## TeO2 (Fdd2), wavelength: 193
HSE06 with independent particles results
HSE06 absorption coefficient at 193 nm: 61.97 per μm
ion-clamped IPA dielectric constant computed on HSE06 bands: 3.98
HSE06 Abbe number: 27.1
experimental value: TeO2 (alpha, tetragonal paratellurite, P41212): electronic permittivity = 5.38 (single crystal, along c, 300 K, FT-IR reflectance)

## FeF4 (I4_1md), wavelength: 193
HSE06 with independent particles results
HSE06 absorption coefficient at 193 nm: 67.19 per μm
ion-clamped IPA dielectric constant computed on HSE06 bands: 2.94
HSE06 Abbe number: 18.1

## SrTiO3 (R-3c), wavelength: 193
HSE06 with independent particles results
HSE06 absorption coefficient at 193 nm: 94.60 per μm
ion-clamped IPA dielectric constant computed on HSE06 bands: 4.65
HSE06 Abbe number: 20.8
experimental value: SrTiO3 (Pm-3m): electronic permittivity = 6.1 (refractive index squared)

## NaLaPt2O6 (Pmn2_1), wavelength: 193
HSE06 with independent particles results
HSE06 absorption coefficient at 193 nm: 94.82 per μm
ion-clamped IPA dielectric constant computed on HSE06 bands: 7.08

## LiLaPt2O6 (Pmn2_1), wavelength: 193
HSE06 with independent particles results
HSE06 absorption coefficient at 193 nm: 92.44 per μm
ion-clamped IPA dielectric constant computed on HSE06 bands: 6.98

## Bi2MnFeO6 (P1), wavelength: 193
HSE06 with independent particles results
HSE06 absorption coefficient at 193 nm: 83.53 per μm
ion-clamped IPA dielectric constant computed on HSE06 bands: 5.53

## KLaPt2O6 (Pmn2_1), wavelength: 193
HSE06 with independent particles results
HSE06 absorption coefficient at 193 nm: 70.22 per μm
ion-clamped IPA dielectric constant computed on HSE06 bands: 7.90

## Ti3SnO7 (P21/m), wavelength: 193
HSE06 with independent particles results
HSE06 absorption coefficient at 193 nm: 93.42 per μm
ion-clamped IPA dielectric constant computed on HSE06 bands: 5.23
HSE06 Abbe number: 14.7

## ScNbO4 (I41), wavelength: 193
HSE06 with independent particles results
HSE06 absorption coefficient at 193 nm: 85.38 per μm
ion-clamped IPA dielectric constant computed on HSE06 bands: 4.46
HSE06 Abbe number: 27.8